DFT results

According to LDA, AgCuAl$_{2}$Se$_{4}$ (I$\bar{4}$2m, No. 121) has a volume of 22.1 Å³/atom.
At the AM05 level, anti-CdI2-type Ti$_{2}$O (P$\bar{3}$m1, No. 164) shows a volume of 11.9 Å³/atom.
According to GAM, InAl$_{2}$N$_{3}$ (Imm2, No. 44) (+1% biaxial strain in the (010) plane) has a volume of 12.5 Å³/atom.
At the r2SCAN level, Rb$_{2}$SrCd$_{2}$O$_{4}$ (C2/m, No. 12) shows a volume of 19.9 Å³/atom.
According to HSE06, LaPdMnGe$_{2}$ (F222, No. 22) has a volume of 19.7 Å³/atom.
At the PBEsol level, NaAlS$_{2}$ (P$\bar{3}$m1, No. 164) shows a volume of 17.8 Å³/atom.
According to SevenNet-0 (machine-learned potential), PdNi$_{3}$Si$_{4}$ (Amm2, No. 38) (-2% biaxial strain in the (100) plane) has a volume of 12.3 Å³/atom.
According to r2SCAN, RhCoPd$_{2}$As$_{2}$ (P$\bar{4}$m2, No. 115) has a volume of 14.6 Å³/atom.
At the SevenNet-l3i5 (machine-learned potential) level, CO$_{2}$ (C2, No. 5) (-3% biaxial strain in the (001) plane) shows a volume of 9.1 Å³/atom. Experiment gives unstrained CO2 (Pa-3) a volume of 14.82 Å³/atom (150 K, diffraction).
At the r2SCAN level, AlLiSe2O8 (No. 12) shows a volume of 11.6 Å³/atom.
At the MS-B86bl level, Sc$_{2}$N (P$\bar{3}$m1, No. 164) shows a volume of 16.6 Å³/atom.
According to r2SCAN, MnRe$_{2}$FeB$_{4}$ (Pm, No. 6) has a volume of 9.2 Å³/atom.
According to r2SCAN, InBiTe$_{2}$ (R3m, No. 160) has a volume of 35.5 Å³/atom.
At the HSEsol level, stannite Cu$_{2}$CdSnSe$_{4}$ shows a volume of 23.9 Å³/atom. Experimentally, it has a volume of 24.26 Å³/atom (diffraction).
According to PBEsol, Lu$_{2}$NO (R$\bar{3}$m, No. 166) has a volume of 12.7 Å³/atom.
At the r²SCAN+rVV10 level, W3MoSe8 (P-6m2) (+1.2% biaxial strain in the (0001) plane) shows a volume of 21.0 Å³/atom.
At the Stillinger-Weber (force field) level, ordered Hg$_{0.4}$Zn$_{0.6}$S (R3m, No. 160) shows a volume of 21.8 Å³/atom.
At the r2SCAN level, CdMg4S2Se3 (Imm2) shows a volume of 25.3 Å³/atom.
According to BEEF-vdW, Ca2AuO2Br (R-3m) has a volume of 20.8 Å³/atom.
At the vdW-DF level, Ta$_{2}$Se (P4/nmm, No. 129) (+3% biaxial strain in the (001) plane) shows a volume of 21.6 Å³/atom. When unstrained Ta2Se (P4/nmm) is measured, the volume is 18.67 Å³/atom (diffraction).
According to MS1, NaBe$_{4}$P$_{3}$ (R$\bar{3}$m, No. 166) has a volume of 14.4 Å³/atom.
According to PET-MAD-S 1.6 (machine-learned potential), Nb$_{2}$Ru$_{5}$Ir (Amm2, No. 38) has a volume of 14.6 Å³/atom.
At the r2SCAN level, Ti2Ag (I4/mmm) (-1.5% uniaxial strain along [001]) shows a volume of 17.0 Å³/atom.
According to vdW-DF2, Pd$_{2}$PtSn (P4/mmm, No. 123) has a volume of 18.8 Å³/atom.
According to rSCAN, VZrCN (R3m, No. 160) has a volume of 10.6 Å³/atom.
At the HSE06 level, Ba$_{2}$Pb$_{2}$As$_{2}$O (I4/mmm, No. 139) shows a volume of 29.2 Å³/atom.
At the LDA level, Ac$_{2}$AlInTe$_{4}$ (Pm, No. 6) shows a volume of 30.8 Å³/atom.
At the rVV10 level, PbGeTe$_{3}$ (P$\bar{3}$1m, No. 162) shows a volume of 34.0 Å³/atom.
At the r²SCAN+D3(BJ) level, InGaSe$_{2}$I$_{2}$ (Cm, No. 8) (+1.5% biaxial strain in the (010) plane) shows a volume of 34.4 Å³/atom.
According to AM05, AlB$_{3}$N$_{3}$P (R3m, No. 160) has a volume of 8.4 Å³/atom.
According to r²SCAN+rVV10, ThOsH$_{6}$ (R$\bar{3}$m, No. 166) (+2% biaxial strain in the (10-10) plane) has a volume of 8.8 Å³/atom.
At the r2SCAN level, ordered SrSe$_{0.25}$Te$_{0.75}$ (Cmmm, No. 65) shows a volume of 36.0 Å³/atom.